## Ru3RhCo2Al6 (Cmmm), (001) plane strained biaxially by +1.6%
PET-OMat-S (machine-learned potential) results
E(ε) − E(0): 6.756 meV per atom
avg. in-plane stress (+ = tension): 5.125 GPa

## GeBiSbTe4, nanosheet
HSE06@PBE results
computed VBM–CBM gap: 0.69 eV

## InSbSe2Te (R3m)
PET-OMat-S+D3(BJ) (machine-learned potential) results
cell volume per atom: 27.4 Å³/atom

## BiRuLa2O6 (R3), external pressure of 10 GPa
vdW-DF-C09 results
cell volume per atom: 13.5 Å³/atom

## ordered Ga0.75Al0.25P0.75Sb0.25 (Pmm2)
DFT-PBEsol results
cell volume per atom: 22.1 Å³/atom

## PtNi3Al4 (R3), same cell size and shape as PtNi3Si4
DFT-PBEsol results
mean nearest-neighbor separation: 2.384 Å
mean distance between the aluminum site and the 13 closest atoms: 2.630 Å

## NaSbCrO4 (P4322)
PBE+U results
largest single-site spin moment (m_max): 3.720 μ_B

## BiCrS2Br2 (Pmm2), +1.2% strain applied along the [010] axis
rev-vdW-DF2 results
lattice constant a: 3.747 Å
cell length b: 5.235 Å
unit-cell parameter c: 8.171 Å
D_calc: 5.024 g/cm^3
mean nearest-neighbor separation: 2.602 Å
distance from bromine to the closest atom in its first coordination shell: 2.535 Å

## zircon-type ZrSiO4, +0.75% strain applied along the [001] axis
rigid-ion Morse (force field) results
cell volume per atom: 11.0 Å³/atom
measured: unstrained ZrSiO4 (I41/amd): volume 10.94 Å³/atom (diffraction)

## LaYAl2O6 (R32), +1.2% uniaxial strain along [0001]
DFT-PBEsol results
E(ε) − E(0): 1.509 meV per atom
applied uniaxial stress (σ > 0 for tension): 4.003 GPa

## InGa2P3 (P3m1), same cell size and shape as InGa2As3
DFT-PBE results
remark: doubtful: the gap is so narrow that the bands may be crossed or inverted
computed Eg (direct): 0.060 eV

## InTe (P63/mmc)
MACE-MPA-0+D3(BJ) (machine-learned potential) results
cell volume per atom: 35.3 Å³/atom
measured: InTe (Fm-3m): volume 29.22 Å³/atom (diffraction)

## ordered In0.5Ga0.5S (P63mc)
PET-OMAD-S+D3(BJ) (machine-learned potential) results
compression modulus: 41 GPa

## Cu3FeSi4 (R3), external pressure of 2.5 GPa
DFT-PBE results
N(E) within ~0.2 eV of EF: 0.433 states/eV per atom

## BiScSb2Te6 (R3m)
rev-vdW-DF2 results
average electron effective mass: 0.53 m_e

## Bi4Sn (I4/mmm)
DFT-PBEsol results
remark: doubtful: the k-mesh, or the interpolation on it, may be too coarse
N(E) within ~0.2 eV of EF: 0.614 states/eV per atom